At the DFT (PBE) level, gold selenide (AuSe2) (Pnnm, No. 58) shows an average DOS within approximately ±0.2 eV of the Fermi level of 0.486 states/eV per atom, a Drude plasma energy ħω_p averaged over directions of 4.085 eV and a ρ × λ (directional average) of 18.01 10⁻¹⁶ Ω m².
According to PBE+D3, Ag3Sn intermetallic (P-6m2, No. 187) has a volume per atom of 19.4 A^3/atom. Experiment gives Ag3Sn (Pmmn) a volume of 18.49 Å³/atom (diffraction).
According to DFT (PBE), ordered Si0.5Ge0.5 (P6_3/mmc, No. 194) has an average DOS within approximately ±0.2 eV of the Fermi level of 0.368 states/eV per atom, an average Fermi velocity of 11.32 10⁵ m/s and an energy per atom referenced to the Cm structure of 327.3 meV/atom.
According to DFT (PBEsol), ordered Ba0.5Sr0.5Cd2Si2 (Cm, No. 8) has a shortest center-to-vertex distance in the Si coordination polyhedron of 2.452 Å and a longest Si–neighbour distance in the first coordination sphere of 2.776 Å.
According to DFT (PBE), copper scandium oxide (CuScO2) (P6_3/mmc, No. 194) (constrained to the CuGaO2 lattice) (remark: without LO-TO splitting) has a highest phonon wavenumber at q = 0 (without LO–TO splitting) of 793 cm-1.
At the r2SCAN meta-GGA level, Ba2H3NO6 (P-62m) shows a formation energy from the elements of -1.67 eV per atom.
At the DFT (PBE) level, aluminum indium nitride (Al5InN6) (P31m, No. 157) (+3% (0001) biaxial strain, out-of-plane dimension fixed) shows an average nearest-neighbor distance of 1.955 Å, a shortest center-to-vertex distance in the Al coordination polyhedron of 1.918 Å and a longest Al–neighbour distance in the first coordination sphere of 1.996 Å.
According to PBE+D3(BJ), AlB3N4 (P-6m2, No. 187) has a volume per atom of 10.7 A^3/atom.
According to PET-OMAD-S (machine-learned potential), tantalum vanadium nitride (TaVN2) (Imm2, No. 44) has a bulk modulus B_0 of 314 GPa.
According to SCC-DFTB (tight binding), 2H-Si ((10-10) in-plane biaxial strain of -1%) has a directional harmonic mean hole mass ⟨1/m_h*⟩⁻¹ of 0.221 m_0, a strain energy per atom of 2.744 meV/atom and a mean in-plane stress (negative in compression) of -2.182 GPa. As measured, unstrained Si (Fd-3m) has a hole mass of 0.537 m_e.
According to PET-MAD-S 1.6+D3(BJ) (machine-learned potential), ordered W0.5Mo0.5Se2 (P-6m2, No. 187) ((0001) in-plane biaxial strain of -1.5%) has a volume per atom of 20.3 A^3/atom.
At the vdW-DF level, cadmium tantalum oxide (CdTaO3) (Pm-3m, No. 221) shows an average DOS within approximately ±0.2 eV of the Fermi level of 0.417 states/eV per atom, a G_H of 60.23 GPa, an E_VRH of 163.2 GPa, an elastic stiffness constant C11 of 348.5 GPa, an elastic stiffness constant C12 of 107.2 GPa and an elastic stiffness constant C44 of 36.32 GPa.